{"compound": "cubic HgF2", "system": "(110)-oriented surface, top layer a half layer of HgF2, then HgF2, from the bulk band edges", "method": "hybrid DFT (HSE06)", "ionization potential [eV]": 8.74}
{"compound": "La7GdO12", "space_group": "I212121", "system": "(011) surface, ending in LaO2 over O, 2 La, O, LaO2 and La4O6, from the bulk band edges", "method": "hybrid DFT (HSE06)", "ionization potential [eV]": 5.12}
{"compound": "beta-MgSO4", "system": "(100)-oriented surface, top layer O, then S and 3 O, from the bulk band edges", "method": "DFT (r2SCAN)", "ionization potential [eV]": 10.43}
{"compound": "pseudocubic Si3P4", "space_group": "P-43m, no. 215", "system": "(110)-oriented surface, top layer a half layer of SiP2, then P, from the bulk band edges", "method": "hybrid DFT (HSE06)", "ionization potential [eV]": 5.83}
{"compound": "cubic perovskite CsSrF3", "system": "(110)-oriented surface, top layer a half layer of F, then CsSrF, from the bulk band edges", "method": "DFT (r2SCAN)", "ionization potential [eV]": 7.88}
{"compound": "NiAu2F8", "space_group": "P21/c, no. 14", "system": "(011)-oriented surface, top layer F, then F, Au, F and F, from the bulk band edges", "method": "r2SCAN+U", "ionization potential [eV]": 9.48}
{"compound": "K2U3O8(IO3)4", "space_group": "P-1, no. 2", "system": "(001)-oriented surface, top layer OI (out of O3I), then 2 O (out of O3I) and I, from the bulk band edges", "method": "DFT (r2SCAN)", "ionization potential [eV]": 5.76}
{"compound": "La4O4Se2S", "space_group": "Amm2, no. 38", "system": "(010)-oriented surface, top layer S (out of La4O4Se2S), then La4O4S (out of La4O4Se2S) and La4O4Se2S, from the bulk band edges", "method": "DFT (r2SCAN)", "ionization potential [eV]": 4.98}
{"compound": "TaS4", "space_group": "C2/c, no. 15", "system": "(10-1)-oriented surface, top layer S, then 2 S and S, from the bulk band edges", "method": "r2SCAN+rVV10", "ionization potential [eV]": 4.58}
{"compound": "Cs2SnI6 double perovskite", "system": "(111)-oriented surface, top layer CsI3, then Sn, from the bulk band edges", "method": "hybrid DFT (HSE06)", "ionization potential [eV]": 6.17, "observed": "Cs2SnI6 (Fm-3m): ionisation energy = 5.94 eV (powder, 300 K, UPS)"}
{"compound": "Ca5TeSe4", "space_group": "I4/m, no. 87", "system": "(110)-oriented surface, top layer CaTe, then CaSe, from the bulk band edges", "method": "hybrid DFT (HSE06)", "ionization potential [eV]": 5.62}
{"compound": "Mg6Bi2PN", "space_group": "Fm-3m, no. 225", "system": "(110)-oriented surface, top layer 2 Mg, then Mg2Bi2PN, from the bulk band edges", "method": "hybrid DFT (HSE06)", "ionization potential [eV]": 3.98}
{"compound": "SrSc2Se4", "space_group": "Pnma, no. 62", "system": "(101)-oriented surface, top layer Se, then ScSe, from the bulk band edges", "method": "r2SCAN+rVV10", "ionization potential [eV]": 5.70}
{"compound": "Cu2MgSiSeS3", "space_group": "Cm, no. 8", "system": "(111)-oriented surface, top layer S, then Si, S and Cu, from the bulk band edges", "method": "hybrid DFT (HSE06)", "ionization potential [eV]": 6.03}
{"compound": "Ti2Pd2InBi", "space_group": "I-42d, no. 122", "system": "(211)-oriented surface, top layer Pd, then TiBi and Pd, from the bulk band edges", "method": "DFT (r2SCAN)", "ionization potential [eV]": 4.41}
{"compound": "C2H4O6P2Sn2", "space_group": "P21/c", "system": "(010) surface, ending in O over O and Sn, from the bulk band edges", "method": "hybrid DFT (HSE06)", "ionization potential [eV]": 5.86}
{"compound": "RbGaCr2O8", "space_group": "C2/m, no. 12", "system": "(001)-oriented surface, top layer a half layer of Rb, then O, from the bulk band edges", "method": "DFT (r2SCAN)", "ionization potential [eV]": 5.60}
{"compound": "CrVMoO7", "space_group": "P-1", "system": "(010) surface, ending in O over CrO2, from the bulk band edges", "method": "r2SCAN+U", "ionization potential [eV]": 6.97}
{"compound": "BiInS3", "space_group": "Pnma, no. 62", "system": "(103)-oriented surface, top layer S, then 3 S, from the bulk band edges", "method": "r2SCAN+rVV10", "ionization potential [eV]": 6.61}
{"compound": "Cu6Zn3Sn3Se4S8", "space_group": "Cm", "system": "(010) surface, ending in Cu6S6 over Zn3Sn3Se4S2, from the bulk band edges", "method": "hybrid DFT (HSE06)", "ionization potential [eV]": 6.08}
{"compound": "AgAlTe2", "space_group": "I-42d, no. 122", "system": "(102)-oriented surface, top layer Te, then Ag2Al2Te2, from the bulk band edges", "method": "hybrid DFT (HSE06)", "ionization potential [eV]": 5.67}
{"compound": "RbYTe2", "space_group": "P63/mmc, no. 194", "system": "(0001)-oriented surface, top layer a half layer of Rb, then Te, from the bulk band edges", "method": "r2SCAN+rVV10", "remark": "The ionisation energy lies outside the usual range, so it may be wrong", "ionization potential [eV]": 1.76}
{"compound": "VSe", "space_group": "P63/mmc, no. 194", "system": "(11-20)-oriented surface, top layer Se, then V, from the bulk band edges", "method": "DFT (r2SCAN)", "ionization potential [eV]": 4.94}
{"compound": "MgCdSi2P4", "space_group": "I-4, no. 82", "system": "(101)-oriented surface, top layer a half layer of Cd, then P, from the bulk band edges", "method": "DFT (r2SCAN)", "ionization potential [eV]": 5.85}
{"compound": "double perovskite Ba2CoMoO6", "system": "(110)-oriented surface, top layer 2 O, then Ba2CoMoO2, from the bulk band edges", "method": "r2SCAN+U", "ionization potential [eV]": 5.80}
{"compound": "In2O(PO4)", "space_group": "P-1, no. 2", "system": "(001)-oriented surface, top layer O, then In and In, from the bulk band edges", "method": "hybrid DFT (HSE06)", "ionization potential [eV]": 6.14}
{"compound": "BaLaAgTe2S", "space_group": "Cmcm", "system": "(011) surface, ending in Ag over Te, from the bulk band edges", "method": "hybrid DFT (HSE06)", "ionization potential [eV]": 5.57}
{"compound": "TiBr2", "space_group": "P-3m1, no. 164", "system": "(10-13)-oriented surface, top layer Br, then Br, Ti and Br, from the bulk band edges", "method": "r2SCAN+U+rVV10", "ionization potential [eV]": 5.68}
{"compound": "orthorhombic perovskite YInO3", "system": "(001)-oriented surface, top layer O, then 2 O and Y, from the bulk band edges", "method": "hybrid DFT (HSE06)", "ionization potential [eV]": 6.35}
{"compound": "LaYV2O8", "space_group": "I-4m2, no. 119", "system": "(101)-oriented surface, top layer La, then 2 O, from the bulk band edges", "method": "hybrid DFT (HSE06)", "ionization potential [eV]": 5.94}
{"compound": "BaMnFeF7", "space_group": "P21/c, no. 14", "system": "(010)-oriented surface, top layer F, then F and Mn, from the bulk band edges", "method": "r2SCAN+U", "ionization potential [eV]": 6.93}
{"compound": "Sr6Ni5O15", "space_group": "R32, no. 155", "system": "(11-20)-oriented surface, top layer 3 Sr, then 3 O, from the bulk band edges", "method": "r2SCAN+U", "ionization potential [eV]": 3.92}